Simulation summary

beta-cristobalite-type GeO2 [I-42d] by r²SCAN => compression modulus 28 GPa; vs measured: GeO2 (P42/mnm): bulk modulus 247 GPa (powder, diamond-anvil X-ray diffraction)
C₃H₅Br₅NNb [Pna2₁] by HSE06+D3(BJ) (remark: doubtful) => me* 3.36 mₑ
TaIrCo4 [F-43m], +1.5% biaxial strain in the (001) plane by PBEsol => net magnetization 0.89 μ_B/atom
Pd₂Ni₃In₂ [C2/m], +1.5% shear strain between [100] and [010] by HSE06 => calculated energy band gap 0.00 eV
Mn₂Cu₉Sb [P4/mmm], at 1.5 GPa by r²SCAN => density of electronic states g(E) within roughly 0.4 eV on either side of the Fermi level 0.338 states/eV per atom, electron spin polarization in an energy window around EF -26.97 %, largest on-site spin moment 3.961 μB
In₄BNP₄ [R3m], -3.6% uniaxial strain along [0001], other dimensions held by HSE06 => calculated minimum direct band gap 0.409 eV
RbAg₃F₆ [Cmmm], on the lattice of KAg3F6 by r²SCAN => density of electronic states g(E) within roughly 0.2 eV on either side of the Fermi level 0.416 states/eV per atom
NaAlSiS4 [I-4] by PBEsol => average volume per atom 23.2 Å3/atom
1T-VSe₂, at 0.5 GPa by rVV10 => density of electronic states g(E) within roughly 0.2 eV on either side of the Fermi level 0.537 states/eV per atom, mean Fermi speed 2.915 10⁵ m/s, electron spin polarization in an energy window around EF 4.44 %, largest on-site spin moment 0.807 μB
Nb4Mo8IrRh3 [Cm] by SevenNet-0 (machine-learned potential) => average volume per atom 16.2 Å3/atom
Mn23C6 [Fm-3m], at 1.5 GPa by PBEsol (remark: doubtful: the cells may be in different spin or electronic states, so their differences needn't come from the stated change) => electron spin polarization in an energy window around EF 6.62 %, largest on-site spin moment 1.763 μB
LaScAl2O6 [P-3m1] by evGW0+BSE (remark: doubtful) => exciton binding energy (lowest direct state) 0.752 eV, photon energy of the first optically allowed exciton resonance 5.013 eV, photon energy at which the absorption coefficient reaches 10 μm⁻¹ 4.942 eV, reflectance at 589 nm 10.70 %, real refractive index (589 nm) 1.972
HfTiVSe6 [Cm], -1.5% uniaxial strain along [010] by HSE06+D3(BJ) => net magnetization 0.17 μ_B/atom
SrCa₂Tl₄O₉ [R32] by evGW0@r2SCAN => calculated energy band gap 1.09 eV
CsHg₂AlTe₄ [I222] by TM => me* 0.23 mₑ
MgTi₂TaO₆ [R3], +1.6% biaxial strain in the (0001) plane by r²SCAN => energy difference ΔE with respect to the unstrained lattice 4.640 meV atom⁻¹, average in-plane normal stress (+ tensile, − compressive) 4.705 GPa